PBEsol gives IrRhZnAl in F-43m (-1.6% biaxial strain in the (110) plane) a DOS near E<sub>F</sub> (about ±0.2 eV) of 0.247 states/eV per atom, a ⟨v<sub>F</sub>⟩ of 9.141 10⁵ m/s, an E<sub>strain</sub> of 9.559 meV atom⁻¹ and a mean in-plane stress (negative in compression) of -7.514 GPa. PBEsol predicts that cubic BeZn<sub>3</sub>Te<sub>4</sub> in P-43m (+0.75% biaxial strain parallel to (111)) has a lowest zone-centre optic mode frequency (negative when imaginary) of 60.33 cm^-1, a direction-averaged optical dielectric constant of 8.623, a n<sub>avg</sub> (long-wavelength limit, mean over directions) of 2.937 and a linear birefringence (e-ray index minus o-ray index) of -0.015. PBEsol predicts that cubic LaYCu<sub>2</sub> in Fm-3m has a DOS near E<sub>F</sub> (about ±0.2 eV) of 0.828 states/eV per atom, a Hill shear modulus of 27.24 GPa, a VRH Young's modulus of 72.09 GPa, an elastic constant C<sub>11</sub> of 105.3 GPa, an elastic constant C<sub>12</sub> of 49.42 GPa and an elastic constant C<sub>44</sub> of 26.79 GPa. r2SCAN gives rhombohedral ordered In<sub>0.8</sub>Ga<sub>0.2</sub>P<sub>0.4</sub>Sb<sub>0.6</sub> in R3m (+2% (0001) biaxial strain, out-of-plane dimension fixed) (remark: without LO-TO splitting) a highest phonon wavenumber at q = 0 (without LO–TO splitting) of 326 cm^-1. r2SCAN gives trigonal LiPd<sub>2</sub>Ni<sub>9</sub> in P-3m1 (remark: without LO-TO splitting) a highest phonon wavenumber at q = 0 (without LO–TO splitting) of 451 cm^-1. rev-vdW-DF2 predicts that 4H-SnS2 in P63mc has a calculated VBM–CBM gap of 1.0 eV. As measured, it has a band gap of 2.22 eV (4-layer polytype, optical absorption). PBEsol gives trigonal YSc<sub>2</sub>In<sub>3</sub>N<sub>6</sub> in P-3m1 a Debye temperature from elastic constants of 589.2 K. PBEsol gives trigonal ordered Cs<sub>0.5</sub>Rb<sub>0.5</sub>ZnP in P-3m1 an elastic constant C<sub>13</sub> of 10.11 GPa, an elastic constant C<sub>33</sub> of 61.63 GPa, an elastic constant C<sub>44</sub> of 16.89 GPa, a Poisson's ratio ν<sub>H</sub> in the Hill approximation of 0.222, a v<sub>L</sub> (polycrystal) of 4.182 km s⁻¹ and an isotropic aggregate V<sub>S</sub> of 2.501 km s⁻¹. r2SCAN+D3(BJ)-ATM predicts that rhombohedral Ba<sub>4</sub>N<sub>2</sub>HCl in R-3m (constrained to the Sr<sub>4</sub>N<sub>2</sub>HCl lattice) (remark: doubtful) has a direction-averaged optical dielectric constant of 6.094 and a n<sub>avg</sub> (long-wavelength limit, mean over directions) of 2.469. PBEsol predicts that GaAl3N2P2 in P3m1 (+1.5% biaxial strain in the (0001) plane) has a lowest zone-centre optic mode frequency (negative when imaginary) of 76.01 cm^-1. mBEEF predicts that rhombohedral Mg<sub>2</sub>Ni<sub>3</sub>In in R-3m has a DOS near E<sub>F</sub> (about ±0.2 eV) of 0.590 states/eV per atom. MGGAC gives rhombohedral BaGa<sub>2</sub>B<sub>2</sub>O<sub>7</sub> in R32 an average electron effective mass of 0.57 m₀. PBEsol predicts that trigonal ordered In<sub>0.75</sub>Al<sub>0.25</sub>As<sub>0.5</sub>P<sub>0.5</sub> in P3m1 has a lowest zone-centre optic mode frequency (negative when imaginary) of 40.04 cm^-1. PBEsol predicts that triclinic ScO<sub>2</sub> (scandium dioxide) in P-1 (under uniaxial strain of +2% in the [001] direction) has a volume of 11 Å^3/atom. PBEsol predicts that monoclinic BeCd<sub>5</sub>S<sub>4</sub>Se<sub>2</sub> in Cm has an isotropic aggregate V<sub>S</sub> of 1.951 km s⁻¹ and a Debye temperature from elastic constants of 227.3 K. r2SCAN gives BaAgZn2Ga in Imm2 (at 2 GPa) an a-axis lattice constant of 4.634 Å, a b-axis lattice constant of 4.700 Å, a lattice parameter c of 10.02 Å, a theoretical density of 6.783 g/cc, a mean distance to the closest neighbouring atom of 2.749 Å and a shortest Ag–X distance (X in the first shell) of 2.630 Å.